Y2TeI4 in C2/m / r2SCAN / volume: 38.1 Å³ per atom
LiNbO3-type ZnTiO₃ in R3c / PBE / volume: 10.6 Å³ per atom
tetragonal Ca1 Sb1 Sr1 in I4/mmm / r2SCAN / volume: 34.6 Å³ per atom
monoclinic Br3 Cs1 Mo1 in C2/c / r²SCAN+U+rVV10 / volume: 34.0 Å³ per atom
orthorhombic Hf2 Ni1 Pt1 in Pmc2₁ / r2SCAN / volume: 17.4 Å³ per atom
monoclinic B1 H6 K1 Mg1 in Cm / HSE06 / volume: 10.9 Å³ per atom
Cu2P2O7 in C2/m / r2SCAN / volume: 14.9 Å³ per atom [measured: Cu2P2O7 (C2/c): volume = 10.97 Å³/atom (diffraction)]
K2NiVF6 in P4/mmm / r²SCAN+U+rVV10 / volume: 13.4 Å³ per atom
monoclinic O1 V1 in C2/m / r²SCAN+U / volume: 10.0 Å³ per atom [measured: O1 V1 (Fm-3m): volume = 8.57 Å³/atom (diffraction)]
PdVF7 in P-1 / r²SCAN+U / volume: 13.0 Å³ per atom
orthorhombic B2 Ge1 O5 in C222₁ / PBE / volume: 15.2 Å³ per atom
monoclinic Lu1 O3 Sm1 in Cm / PBE / volume: 14.3 Å³ per atom